Mg2MoO6Ta (R3, #146) | r2SCAN+U | magnetic moment per atom 0.00 μB/atom
Cl6RbU (R-3m, #166) | r2SCAN+U | magnetic moment per atom 0.00 μB/atom
CoPt3 (P63/mmc) | DFT (r2SCAN) | magnetic moment per atom 0.81 μB/atom [measured: Co0.25Pt0.75 (Pm-3m): saturation moment per atom = 0.7 μB]
MoNiV2 (P4/mmm, #123) | DFT (r2SCAN) | magnetic moment per atom 0.41 μB/atom
triple perovskite barium cobalt tantalate | r2SCAN+U | magnetic moment per atom 0.00 μB/atom [measured: saturation moment per atom = 0.1033 μB (hexagonal (trigonal) triple perovskite, powder, 2.1 K, magnetisation isotherm)]
Cs2CuF6 (I4/mmm, #139) | DFT (r2SCAN) | magnetic moment per atom 0.11 μB/atom
Ra2NpPuO6 (Fm-3m) | DFT (r2SCAN) | magnetic moment per atom 0.00 μB/atom
MnInF3 (Pm-3m) | r2SCAN+U | magnetic moment per atom 0.00 μB/atom
K2NpO4Sr (P2/m, #10) | r2SCAN+U | magnetic moment per atom 0.38 μB/atom
CsMnO8Ru2 (P-1, #2) | DFT (r2SCAN) | magnetic moment per atom 0.00 μB/atom
Ir3La2NiSn4 (P-4m2, #115) | DFT (r2SCAN) | magnetic moment per atom 0.00 μB/atom
GeMn2Ta (I4/mmm, #139) | DFT (r2SCAN) | magnetic moment per atom 0.00 μB/atom
MgNpBr6 (C2/m) | r2SCAN+rVV10 | magnetic moment per atom 0.00 μB/atom
Rb2S6UY2 (C2/m, #12) | r2SCAN+rVV10 | magnetic moment per atom 0.00 μB/atom
Br2Cl6FeNa6 (Fm-3m, #225) | r2SCAN+U+rVV10 | magnetic moment per atom 0.00 μB/atom
rruffite (Ca2Cu(AsO4)2·2H2O) | r2SCAN+U | magnetic moment per atom 0.05 μB/atom
CoInRhSc (F-43m, #216) | DFT (r2SCAN) | magnetic moment per atom 0.00 μB/atom
Cs3K(O2)3 (R-3c) | DFT (r2SCAN) | magnetic moment per atom 0.20 μB/atom
K2Fe3(P2O7)2·2H2O (P2_1/c, #14) | r2SCAN+U | magnetic moment per atom 0.00 μB/atom
BiFeO5Zn (P2_1/c, #14) | r2SCAN+U | magnetic moment per atom 0.00 μB/atom
EuFeO5Sr2 (Fmmm, #69) | r2SCAN+U | magnetic moment per atom 0.00 μB/atom
Fe2LaSi2 (I4/mmm, #139) | DFT (r2SCAN) | magnetic moment per atom 0.00 μB/atom
SrMnRhP2 (I-4m2) | DFT (r2SCAN) | magnetic moment per atom 0.00 μB/atom
Mn2Na3Se6Th (C2/m, #12) | DFT (r2SCAN) | magnetic moment per atom 0.75 μB/atom
CoCu3Ge4La2 (P-4m2, #115) | DFT (r2SCAN) | magnetic moment per atom 0.00 μB/atom
CeK3La2S6 (C2/m, #12) | r2SCAN+rVV10 | magnetic moment per atom 0.08 μB/atom
MnGaGe (I4/mmm) | DFT (r2SCAN) | magnetic moment per atom 1.02 μB/atom [measured: MnGaGe (P4/nmm): saturation moment per atom = 0.5533 μB (4.2 K, saturation magnetization)]
CaFeGe2O6 (C2/c, #15) | r2SCAN+U | magnetic moment per atom 0.00 μB/atom
AuPd4V (Pmmm, #47) | DFT (r2SCAN) | magnetic moment per atom 0.00 μB/atom
AmOAt (P4/nmm) | r2SCAN+rVV10 | magnetic moment per atom 2.00 μB/atom
ordered CeOBr0.75Cl0.25 (Amm2, #38) | r2SCAN+rVV10 | magnetic moment per atom 0.33 μB/atom
KLiO3Pu (P2_1/m, #11) | DFT (r2SCAN) | magnetic moment per atom 0.67 μB/atom